First-principles data

formula, space group, system, theory, remark, result, experiment
RbFeGaF₆, No. 149, "neutral F vacancy (VF), 27-atom supercell", r²SCAN, -, calculated largest Eg near the Fermi energy 0.954 eV; calculated energy of the lowest unoccupied state relative to the highest occupied state 0.000 eV, -
W₂SSe₃, No. 156, "Mo substituting for W (MoW) (site 4 of 4), on 1 of 12 sublattice sites", HISS, -, calculated largest Eg near the Fermi energy 1.285 eV; calculated energy of the lowest unoccupied state relative to the highest occupied state 1.285 eV, -
MgZn₅SSe₅, No. 8, "neutral Zn vacancy (VZn) (site 1 of 5), 36-atom supercell", PBEsol, -, calculated largest Eg near the Fermi energy 1.464 eV; calculated energy of the lowest unoccupied state relative to the highest occupied state 0.000 eV, -
Mg₂HfO₄, No. 141, -, HSE06, -, calculated largest Eg near the Fermi energy 6.138 eV; calculated energy of the lowest unoccupied state relative to the highest occupied state 6.138 eV, -
4H-SnS2, P63mc, "Te substituting for S (site 2 of 2), 1 in 16", DD-PBE0, -, calculated largest Eg near the Fermi energy 1.434 eV; calculated energy of the lowest unoccupied state relative to the highest occupied state 1.434 eV, "undoped SnS2 (4-layer polytype, P63mc): band gap = 2.22 eV (optical absorption)"
Hf3S2Se3Te, Cm, "neutral Te-on-Se antisite (site 1 of 3), 27-atom cell", M06-SX, -, calculated largest Eg near the Fermi energy 0.900 eV; calculated energy of the lowest unoccupied state relative to the highest occupied state 0.900 eV, -
As2Se5, Fdd2, "I substituting for Se (next to 1 As and 1 Se), 1 in 20", PBEsol, doubtful, calculated largest Eg near the Fermi energy 0.709 eV, -
C-type lutetium pyrosilicate, -, "Sc substituting for Lu (ScLu), 10% Sc-doped", HSE06, -, calculated largest Eg near the Fermi energy 6.534 eV; calculated energy of the lowest unoccupied state relative to the highest occupied state 6.534 eV, "undoped Lu2Si2O7 (C2/m): optical gap = 7.15 eV (10 K, exciton peak in synchrotron VUV luminescence excitation)"
Ga₃BAs₄, No. 1, -, HSE06, -, calculated largest Eg near the Fermi energy 1.094 eV; calculated energy of the lowest unoccupied state relative to the highest occupied state 1.094 eV, -
MgTlF3, Pm-3m, "Cd substituting for Tl, 1 in 8", r2SCAN+rVV10, -, calculated largest Eg near the Fermi energy 2.208 eV; calculated energy of the lowest unoccupied state relative to the highest occupied state 0.639 eV, -
calcium metagermanate wollastonite, -, "Fe substituting for Ge (FeGe) (site 3 of 3), on 1 of 6 sublattice sites", DD-r2SCANH, -, calculated largest Eg near the Fermi energy 4.075 eV; calculated energy of the lowest unoccupied state relative to the highest occupied state 4.075 eV; cell spin magnetic moment 4 μB; maximum atom-resolved spin moment 3.371 μB, -
SnPt₃S₄Se₄, No. 164, "Cl substituting for S (ClS) (site 1 of 2), on 1 of 16 sublattice sites", HSE06+D3(BJ), -, calculated largest Eg near the Fermi energy 0.394 eV; calculated energy of the lowest unoccupied state relative to the highest occupied state 0.000 eV, -
thortveitite-type scandium disilicate, -, "Ni substituting for Sc (NiSc), on 1 of 6 sublattice sites", DD-r2SCANH, "doubtful: the run may have ended in a false, metastable or unconverged electronic or spin state", calculated largest Eg near the Fermi energy 3.658 eV; calculated energy of the lowest unoccupied state relative to the highest occupied state 2.000 eV; cell spin magnetic moment 1 μB; maximum atom-resolved spin moment 1.354 μB, -
Na₂ScCrO₄, No. 10, "Co substituting for Cr (CoCr), on 1 of 4 sublattice sites", HSE06, "doubtful: the run may have ended in a false, metastable or unconverged electronic or spin state", calculated largest Eg near the Fermi energy 2.957 eV; calculated energy of the lowest unoccupied state relative to the highest occupied state 2.957 eV; cell spin magnetic moment 9 μB; maximum atom-resolved spin moment 2.880 μB, -
B2NP, R3m, -, HSE06, -, calculated largest Eg near the Fermi energy 1.111 eV; calculated energy of the lowest unoccupied state relative to the highest occupied state 1.111 eV, -
ZrSn₂SSe₅, No. 8, -, HSE06+D3(BJ), -, calculated largest Eg near the Fermi energy 0.629 eV; calculated energy of the lowest unoccupied state relative to the highest occupied state 0.629 eV, -
Cd₃Zn₄Te₇, No. 1, "neutral Te vacancy (VTe) (site 2 of 7), 42-atom supercell", HSE06, -, calculated largest Eg near the Fermi energy 2.040 eV; calculated energy of the lowest unoccupied state relative to the highest occupied state 2.040 eV, -
BaPb₂C₂O₆F₂, No. 166, "Cu substituting for Pb (CuPb), on 1 of 8 sublattice sites", HSE06+D3(BJ), doubtful, calculated largest Eg near the Fermi energy 3.119 eV, -
Mg₂GeO₄ (magnesium orthogermanate), No. 74, "Nb substituting for Ge (NbGe), on 1 of 4 sublattice sites", BEEF-vdW, -, calculated largest Eg near the Fermi energy 2.383 eV; calculated energy of the lowest unoccupied state relative to the highest occupied state 0.000 eV, "Mg2GeO4 (spinel, Fd-3m): optical gap = 5.1 eV (film, spectroscopic ellipsometry)"
antifluorite rubidium oxide, -, "neutral interstitial H atom (Hᵢ), 24-atom supercell", LDA, -, calculated largest Eg near the Fermi energy 0.945 eV; calculated energy of the lowest unoccupied state relative to the highest occupied state 0.000 eV, -
ScBi₂SbSe₆, -, "As substituting for Se (AsSe) (site 2 of 6) in a sheet, on 1 of 24 sublattice sites", HSE06, -, calculated largest Eg near the Fermi energy 1.192 eV; calculated energy of the lowest unoccupied state relative to the highest occupied state 0.000 eV, -
hexagonal La2O3, P-3m1, -, B3PW91, -, calculated largest Eg near the Fermi energy 5.616 eV; calculated energy of the lowest unoccupied state relative to the highest occupied state 5.616 eV, band gap = 5.34 eV (optical spectra)
double perovskite Sr₂CoTeO₆, -, -, r2SCAN+rVV10, -, calculated largest Eg near the Fermi energy 1.346 eV; calculated energy of the lowest unoccupied state relative to the highest occupied state 1.346 eV, -
Bi₂S₃O₁₂, No. 15, "Sb substituting for Bi (SbBi), on 1 of 4 sublattice sites", GW (G₀W₀@HSE06), -, calculated largest Eg near the Fermi energy 6.976 eV; calculated energy of the lowest unoccupied state relative to the highest occupied state 6.976 eV, -